DFT results

r2SCAN gives SrRu2Ga2C [P4/mmm] a net moment of 0.00 μB/atom.
r2SCAN gives the (210) facet of YPtAl [Pnma] a work function of 3.62 eV.
r2SCAN predicts that interstitial B in NbPd6Cd [P4/mmm] has a binding energy of one added B atom of 0.69 eV, a volume that one added B atom takes up of 8.4 Å³ and a change of the cell's net moment with one B atom added of 0.00 μB.
r2SCAN gives the (211) facet of Hf2Al [I4/mcm] a surface energy of 1.94 J/m2.
r2SCAN+rVV10 predicts that Ac2SnI2 [R-3m] has a bulk modulus of 21 GPa.
r2SCAN gives the (010) facet of Hf3NiC [Cmcm] (no spin) a surface energy of 2.25 J/m2.
r2SCAN+rVV10 gives Y2GaTe [Cmcm] a net moment of 0.04 μB/atom.
r2SCAN predicts that V16Se15S [Fmm2] has an energy of formation of -1.07 eV/atom.
RPA, on RPBE's structures predicts that the (001) facet of Pd4AgAl [C2/m] has an adsorption energy of H in the RPA of -0.32 eV, an adsorption energy of CO in the RPA of -1.07 eV and an adsorption energy of H less that of CO in the RPA of 0.76 eV.
r2SCAN gives the (210) surface of Co14Ni [P42/mnm] a surface energy of 2.51 J/m2.
r2SCAN predicts that LiCu3W4O16 [P1] has a density of 7.44 g/cm³, an energy above competing phases of 32 meV/atom and a cohesive energy of 5.64 eV/atom.
r2SCAN+rVV10 gives the (100) facet of calcium gallate (CaGa2O4) [Fd-3m] a surface energy of 0.90 J/m2.
r2SCAN predicts that Mn4FeGa [Cmmm] has a bulk modulus of 77 GPa.
r2SCAN, against HSE06's band edges predicts that a nickel-on-zinc substitution (Ni_Zn) in zinc-blende ZnO has a defect's donor level, below the conduction-band bottom of 0.98 eV and a defect's deepest level, from the nearer band edge of 0.98 eV.
r2SCAN, against HSE06's band edges predicts that a sulfur interstitial (S_i) in Bi2MoO6 [Aea2] has a defect's donor level, below the conduction-band bottom of 0.98 eV, a defect's acceptor level, above the valence-band top of 2.59 eV and a defect's deepest level, from the nearer band edge of 0.98 eV.
HSEsol predicts that Ag2HgGeSeS3 [Cm] has an energy of formation of -0.30 eV/atom.
r2SCAN gives Ag2IrO4 [P2/m] a largest atomic moment of 0.49 μB, a magnetisation of 0.08 T, a size of the spin polarisation at Fermi level of 5 % and a lead of parallel spins over the best other order of 5 meV per magnetic atom.
r2SCAN predicts that the (10-10) facet of Ti10Ga3Sb3 [P-62m] has a work function of 4.40 eV.
r2SCAN gives Ga2AlAsTe3 [P2221] a bulk modulus of 41 GPa.
the study of doping limits (r2SCAN+rVV10, against HSE06's band edges) gives Ag2CdGeTeSe3 [Cm] a n-type doping limit below the conduction-band bottom of 0.13 eV, a p-type doping limit above the valence-band top of 0.05 eV and a lower doping limit of 0.05 eV.
r2SCAN predicts that the (001) facet of Sc3Si [P42/n] has a work function of 2.96 eV.
r2SCAN+rVV10 gives iron diboride (FeB2) [Pnma] a net moment of 0.00 μB/atom.
derived from HSE06, and from the study of doping limits (r2SCAN+rVV10, against HSE06's band edges) gives Li4SrP2 [R-3m] a span between the two doping limits of 2.57 eV.
r2SCAN+rVV10 gives tetraarsenic trisulfide (As4S3) [R-3m] a volume of 21.6 Å³/atom. Experiment gives As4S3 (Pnma) a volume of 26.08 Å³/atom (diffraction).
r2SCAN+rVV10 predicts that the (10-17) facet of HfTiN2 [R-3m] has a surface energy of 2.45 J/m2.
HSE06 with spin-orbit coupling gives Bi2Se [P-3m1] a calculated band gap of 0.00 eV.
r2SCAN gives CaAl12 [I4/mmm] a density of 2.63 g/cm³, an energy above competing phases of 40 meV/atom, a cohesive energy of 3.52 eV/atom and a states at Fermi level of 0.39 per eV per atom.
r2SCAN gives TaRuSi [Ima2] a net moment of 0.00 μB/atom.
r2SCAN+U gives RbVMo2O8 [P-3m1] a net moment of 0.00 μB/atom.
r2SCAN, with a whole hole predicts that Tl4Nb4O13 [F-43m] (element: O, hole: whole) has a cross-section at the first peak of the O K edge with a whole hole of 0.917 Mb.
r2SCAN+U predicts that CsCuF4 [I4/mcm] has a volume of 19.6 Å³/atom.
HSE06 predicts that lithium metagermanate (Li2GeO3) [Cmc21] has a calculated band gap of 5.67 eV. In the lab, it shows an optical gap of 6.0 eV.